Ba2LaO6Ta (C2/m), (010) face, 6.1 Å film / PW91 (remark: doubtful: it includes the strain energy of another functional's geometry) / surface energy per unit area: 0.98 J/m²
AlAs4GaIn2 (Cm), (010) face, 6.2 Å film / DFT (PBEsol) / calculated Eg: 0.31 eV
CdHgSSe (P3m1), neutral Li interstitial, 36-atom cell, from the pure elements / PET-OMat-S (machine-learned potential) / ΔEf: -1.17 eV
NiSi, (001)-oriented film, about 11 Å thick, with Pd for the outermost Ni / DFT (PBE) / WF: 4.51 eV
Ag, (111) face, 4.8 Å film / PBE+D3(BJ) / calculated Eg: 0.00 eV; vs lab value: bulk Ag (Fm-3m): band gap = 0 eV (a metal, no gap)
Si5Sn (Imm2) / DFT-LDA (remark: doubtful: it includes the strain energy of another functional's geometry) / ΔHf: 0.07 eV per atom
Ge2SeTe (P2_1/m) / r2SCAN+rVV10 (remark: doubtful: the gap is so narrow that the bands may be inverted) / reciprocal of the direction-averaged inverse hole effective mass: 0.118 m_0
GeNa4O6Si (Cm), neutral Na vacancy (site 2 of 4), 24-atom cell / HSE06 hybrid DFT / calculated largest gap near EF: 4.806 eV / calculated gap between the highest occupied and lowest unoccupied levels: 0.304 eV / total spin moment per cell: 1 μB / highest spin moment of any atom: 0.348 μB
beta-N4Si3 (P6_3/m), (0001) face, 4.4 Å film / PBE0@PBE / electron affinity χ: 3.80 eV; vs lab value: N4Si3 (amorphous): electron affinity = 2 eV
I6PbSn (R3) / MACE-MPA-0+D3(BJ) (machine-learned potential) / stiffness matrix element C44: 4.35 GPa / Voigt-Reuss-Hill Poisson ratio ν_VRH: 0.327
FTl-I, 2D sheet, 1 layer / rev-vdW-DF2 / electron affinity χ: 2.32 eV
InLi (Pm-3m), (110) face, 9.4 Å film / optB86b-vdW (remark: doubtful) / DOS within ~0.2 eV of EF: 0.291 states/eV per atom
AlAs3BGa (P3m1), (11-20) face, 9.6 Å film / r2SCAN meta-GGA / nearest-neighbor distance averaged over all atoms: 2.243 Å / geometric slab thickness excluding atomic radii: 8.480 Å / minimum interatomic distance: 2.032 Å
Al3N4Sc (Cm), (010) face, 6.4 Å film / optB88-vdW / electron affinity χ: 2.48 eV
Ge2Si3 (C2/m), P substituting for Ge (next to 4 Ge), 1 in 12 / DFT (PBE) / calculated largest gap near EF: 0.453 eV / calculated gap between the highest occupied and lowest unoccupied levels: 0.000 eV
C3N3Nb2Zr4 (P-3m1), C-site P (next to 6 Zr), 16.7% P / TPSS / DOS within ~0.4 eV of EF: 0.317 states/eV per atom